Calculated properties

## Ba3V2O8 (R-3m), at 8 GPa
DFT (PBEsol) results
wavenumber of the lowest-lying optical phonon at the Brillouin zone centre (negative if imaginary): 45.30 cm⁻¹
relative permittivity εr (electronic contribution, averaged over directions): 4.256
directionally averaged long-wavelength refractive index: 2.063
optical anisotropy Δn (ne − no): 0.014

## SrOBr (C2/m, no. 12)
HISS results
calculated minimum direct energy gap: 5.820 eV

## bcc tantalum metal, under uniaxial strain of -1% in the [001] direction
PET-OMat-S (machine-learned potential) results
average volume per atom: 18.2 Å³/atom
expt.: unstrained Ta (Im-3m): volume = 18.06 Å³/atom (diffraction)

## RbAg2CuS2 (I4/mmm, no. 139)
DFT (PBEsol) results
wavenumber of the lowest-lying optical phonon at the Brillouin zone centre (negative if imaginary): -55.27 cm⁻¹

## BaAgSeF (P4/nmm, no. 129), +3% strain along [100], no Poisson relaxation
DFT (PBEsol) results
remark: without LO-TO splitting
top zone-centre optical mode: 252 cm⁻¹

## MgSc2Ta (Cmmm, no. 65)
BEEF-vdW results
calculated energy gap: 0.00 eV

## Mg5ZnTe3Se3 (R3)
DFT (r2SCAN) results
density: 3.831 g/cm³
average nearest-neighbor distance ⟨dNN⟩: 2.579 Å
a: 7.556 Å
unit cell dimension c: 21.21 Å
average distance from Te to its 4 nearest neighbors: 2.737 Å

## calcium disulphide (CaS2) (C2/c, no. 15)
hybrid DFT (HSE06) results
average volume per atom: 22.4 Å³/atom